First-principles data

PBEsol gives C₆CrSi₄W (space group P3m1) (+1.6% isotropic strain within the (0001) plane) a cell volume per atom of 11.2 Å³ per atom.
PBEsol predicts that Ge₂PtTi₆ (space group P6̄2m) has a heat of formation of -0.66 eV/atom.
LDA gives Al₄NiPtRu₂ (space group P4mm) a heat of formation of -0.78 eV/atom.
SevenNet-0 (machine-learned potential) predicts that Co₆NbSc₄Ta (space group I4/mmm) has a heat of formation of -0.36 eV/atom.
HSE06 gives Cu2InBSe4 (space group Fmm2) (remark: doubtful: it includes the strain energy of another functional's geometry) a relative energy vs. I4̄ ordering of 4.741 meV/atom.
PET-OMat-S (machine-learned potential) predicts that NaCrSe2 (space group P-3m1) has a Voigt–Reuss–Hill shear modulus of 26.71 GPa, a Hill-averaged Young's modulus of 67.17 GPa, an elastic stiffness constant C11 of 92.13 GPa, an elastic stiffness constant C12 of 29.60 GPa, an elastic stiffness constant C13 of 24.45 GPa and an elastic stiffness constant C33 of 76.09 GPa.
WC predicts that CdIn2SiO6 (space group R3) (R3 order with 62% unlike pairs) (remark: doubtful: it includes the strain energy of another functional's geometry) has a relative energy vs. R3̄ ordering of -7.433 meV/atom.
PBEsol gives MnP-type GePd (-2.4% isotropic strain within the (001) plane) a cell volume per atom of 15.5 Å³ per atom. Measurements on unstrained GePd (Pnma) find a volume of 15.75 Å³/atom (diffraction).